DFT results

When ferruccite (NaBF4) is calculated with BLYP, the mean atomic volume is 13 Å³ per atom. When it is measured, the volume is 12.11 Å³/atom (diffraction).